We ran PBE on the (100) alpha-potassium hydrogen difluoride surface [No. 140] (10.9 Å film) and found that its CBM depth below vacuum is 0.79 eV.
When the (11-20) surface of Hf2PtNiGe2 [R3m] (8.4 Å film) is calculated with PBE, the CBM depth below vacuum is 4.01 eV.
We ran LAK on the (11-20) wurtzite boron phosphide surface (8.0 Å film) and found that its CBM depth below vacuum is 4.51 eV.
We ran PBE0 on the (11-20) MgInAlO4 surface [No. 160] (8.3 Å film) and found that its CBM depth below vacuum is 3.07 eV.
When the (10-10) magnesium telluride surface [No. 181] (6.5 Å film) is calculated with PBE, the CBM depth below vacuum is 3.40 eV.
We ran HSE06 on the (110) surface of ZrTiO4 [C2/m] (11.0 Å film) and found that its CBM depth below vacuum is 3.19 eV.
When a 2D sheet of Ga8Se7S [No. 8] (2 layers) is calculated with PBE+D3(BJ) (remark: doubtful), the CBM depth below vacuum is 3.93 eV.
When the (010) Sn2Ge2C surface [No. 8] (5.9 Å film) is calculated with PBEsol+D3(BJ), the CBM depth below vacuum is 3.95 eV.
We ran PBE+D3(BJ) on a sheet of MoSSe [P-3m1] (5 layers) (remark: doubtful) and found that its CBM depth below vacuum is 3.90 eV.
We ran HSE06 on the (100) surface of K4NaCl5 [C2/m] (6.4 Å film) and found that its CBM depth below vacuum is 1.78 eV.
We ran PBE+D3 on the (100) In2GaSb3 surface [No. 119] (4.6 Å film) and found that its CBM depth below vacuum is 3.95 eV.
When the (11-20) CaZn2Sb2 surface [No. 164] (4.4 Å film) is calculated with LDA, the CBM depth below vacuum is 3.56 eV.
When the (11-20) surface of CaFCl [P63/mmc] (5.9 Å film) is calculated with PBE, the CBM depth below vacuum is 1.88 eV.
When the (11-20) surface of Al2PAs [P3m1] (7.9 Å film) is calculated with PBE, the CBM depth below vacuum is 3.93 eV.
We ran PBEsol on the (11-20) CuPt-ordered InGaSb2 surface [No. 160] (11.2 Å film) and found that its CBM depth below vacuum is 4.05 eV.
We ran r2SCAN on the (100) GaAl2Sb2As surface [No. 44] (4.3 Å film) and found that its CBM depth below vacuum is 3.64 eV.
We ran PBE+D3(BJ) on the (0001) β-silicon nitride surface [No. 176] (7.3 Å film) and found that its CBM depth below vacuum is 3.97 eV. Experimentally, Si3N4 (amorphous) has an electron affinity of 2.1 eV.
We ran LDA on the (110) surface of BN [F-43m] (5.1 Å film) and found that its CBM depth below vacuum is 4.34 eV. In experiments on BN (cubic, F-43m), the electron affinity is -0.3 eV.
When a slab model of the (001) surface of strontium telluride (about 13 Å thick, with Ca for the outermost Sr) is calculated with HSE06@PBE, the CBM depth below vacuum is 2.63 eV.
We ran RPBE on the (001) alpha-lead(II) fluoride surface [No. 62] (11.7 Å film) and found that its CBM depth below vacuum is 1.96 eV.
We ran r2SCAN on the (100) surface of Zn2CdS3 [Cmc21] (17.8 Å film) and found that its CBM depth below vacuum is 3.91 eV.
When a 2D sheet of GePtS2Se2 [No. 10] (2 layers) is calculated with LDA, the CBM depth below vacuum is 5.11 eV.
When the (111) surface of cubic BaF2 [Fm-3m] (18.0 Å film) is calculated with PBEsol, the CBM depth below vacuum is 1.12 eV.
When the (110) zinc-blende gallium phosphide surface (15.4 Å film) is calculated with r2SCAN, the CBM depth below vacuum is 4.21 eV. Measurements on it find an electron affinity of 3.45 eV (single crystal, (110) face, cleaved surface, approximate preliminary value, photoemission).
We ran HSEsol on the (110) chalcopyrite silver indium selenide surface (6.6 Å film) and found that its CBM depth below vacuum is 4.09 eV.
We ran LDA on the (010) Sc3AlN4 surface [No. 12] (4.6 Å film) and found that its CBM depth below vacuum is 3.60 eV.
When a sheet of β-GaSe [P63/mmc] (3 layers) is calculated with PBEsol+D3(BJ), the CBM depth below vacuum is 3.95 eV. As measured, GaSe (phase not stated) has an electron affinity of 3.35 eV.
We ran PBE on the (110) surface of orthorhombic tridymite (SiO2) [C2221] (8.7 Å film) and found that its CBM depth below vacuum is 3.08 eV. In the lab, SiO2 (amorphous) shows an electron affinity of 0.9 eV (300 K, approximate).
When a sheet of SnPtS4 [C2/m] (2 layers) is calculated with PBE+D3(BJ), the CBM depth below vacuum is 5.03 eV.
We ran HSE06@PBE on the (10-11) PbSb2O6-type strontium metaantimonate surface (7.0 Å film) and found that its CBM depth below vacuum is 4.03 eV.
When the (001) rock-salt sodium bromide surface [No. 225] (8.9 Å film) is calculated with PBEsol, the CBM depth below vacuum is 2.13 eV. In experiments on NaBr (Fm-3m), the electron affinity is 0.4 eV (experimental parameter quoted from the review by Poole et al.).
We ran SCAN on the (10-10) wurtzite aluminum nitride surface [No. 186] (10.8 Å film) and found that its CBM depth below vacuum is 2.80 eV. Measurements on AlN (P63mc) find an electron affinity of 1.9 eV.